First-principles data

| compound | symmetry | system | functional | result | experiment |
|---|---|---|---|---|---|
| W5MoN6 | P-6m2 | at 20 GPa | RPBE | density of states within about 0.4 eV of the Fermi energy 0.496 states/eV per atom | - |
| cubic double perovskite La$_{2}$MnCoO$_{6}$ | Fm$\bar{3}$m | - | r2SCAN | net magnetization 0.60 μB/atom | La2MnCoO6 (P21/c): saturation moment per atom 0.568 μB (powder, 5 K, vibrating-sample magnetometry at 5 T) |